ScAlO3 (R3), biaxially strained by -1% in the (0001) plane by DFT (PBEsol) → strain normal to the (0001) plane 0.789 %
rosiaite-type SrSb2O6 by DFT (PBE) (remark: without LO-TO splitting) → top optical phonon 629 cm⁻¹
CeIrSi3 (I4mm) by MACE-MPA-0 (machine-learned potential) → volume 18 Å³ per atom
Y3Sc2GaN6 (P3m1), -1.6% biaxial strain in the (11-20) plane by DFT (PBEsol) → volume 12 Å³ per atom
ordered W0.5Mo0.5Si2 (P2), biaxially strained by -0.8% in the (001) plane by PET-OMAD-S (machine-learned potential) → energy relative to the unstrained cell 2.479 meV/atom, mean in-plane stress, positive in tension -3.780 GPa
SiGe7 (Pmm2) by DFT (PBE) (remark: without LO-TO splitting) → top optical phonon 371 cm⁻¹
ordered AgCl0.5Br0.5 (R-3m), biaxially strained by -3% in the (0001) plane by DFT-LDA → theoretical band gap 0.4 eV
eta-AuSn4 (Ccce), -2.25% biaxial (001) strain at constant perpendicular cell length by DFT (PBE) (remark: doubtful) → energy relative to the unstrained cell 10.20 meV/atom
ordered NbW0.5Mo0.5Se4 (Imm2), biaxially strained by +1% in the (010) plane by PBE+D3(BJ) → volume 21 Å³ per atom
CoAuCuIn (F-43m) by PET-OMat-S (machine-learned potential) → volume 15 Å³ per atom
zincblende ZnS (F-43m), biaxially strained by -0.75% in the (110) plane by PBEsol+D3(BJ) → volume 19 Å³ per atom [experimental value: unstrained ZnS (F-43m): volume 19.84 Å³/atom (diffraction)]
ordered Sn0.5Ge2Si0.5N4 (C2/m), biaxially strained by -1.2% in the (010) plane by PET-OMAD-S (machine-learned potential) → volume 10 Å³ per atom
Li2RhAl (F-43m), using the Li2RhGa cell parameters by DFT (PBEsol) → mean distance to the nearest neighbour 2.561 Å, mean distance from the Al site to its 8 nearest neighbours 2.561 Å
ordered Hf0.5Zr0.5N (C2/m), ordering with C2/m symmetry, 58% of pairs unlike by SevenNet-l3i5 (machine-learned potential) → energy relative to the C2/m order with 50% unlike pairs -0.641 meV/atom
wolframite-type ScNbO4 by r2SCAN meta-GGA → volume 12 Å³ per atom
ScMn2AlAs (I4mm), NSP calculation by DFT (PBEsol) → volume 15 Å³ per atom
ferroelectric LiNbO3 (R3c) by DFT (PBEsol) (remark: doubtful) → mean electron mass 1.47 electron masses
wurtzite SiGe (P63mc) by DFT (PBEsol) → energy of formation 0.0 eV per atom
CdHg4S5 (R3m) by DFT (PBE) → energy of formation -0.3 eV per atom
rutile GeO2 (P42/mnm) by DFT (PBEsol) → elastic constant C33 554.6 GPa, elastic constant C44 145.4 GPa, Poisson's ratio (Hill average) 0.266, longitudinal speed of sound in a polycrystal 8.296 km/s, transverse speed of sound in a polycrystal 4.683 km/s, elastic Debye temperature 732.6 K [experimental value: C33 599.4 GPa (single crystal, ultrasonics), C44 161.5 GPa (single crystal, ultrasonics), Poisson's ratio 0.256 (rutile, 293 K, Hill average of single-crystal elastic constants, ultrasonic pulse), longitudinal speed of sound 8.56 km/s (rutile, 298 K), transverse speed of sound 4.9 km/s (rutile, 298 K), Debye temperature 870 K (tetragonal)]
ordered Zr0.5Ti0.5S2 (P-3m1), biaxially strained by +2% in the (0001) plane by SevenNet-0+D3(BJ) (machine-learned potential) → volume 20 Å³ per atom
ordered Na0.5Li0.5Ta0.5Nb0.5O3 (R3), biaxially strained by +2.4% in the (0001) plane by DFT (PBE) → lattice constant a 5.518 Å, lattice constant c 13.77 Å, density 5.483 g/cm³, mean distance to the nearest neighbour 1.993 Å, shortest distance from Li to its first shell of neighbours 2.211 Å, longest distance from Li to its first shell of neighbours 2.392 Å
SnSiO4 (Cmmm) by PBE+D3 → volume 10 Å³ per atom
ordered Sn1.5Ge0.5SiN4 (Pm), +1.5% biaxial (100) strain at constant perpendicular cell length by DFT (PBE) → mean distance to the nearest neighbour 1.866 Å, shortest distance from Sn to its first shell of neighbours 1.997 Å, longest distance from Sn to its first shell of neighbours 2.158 Å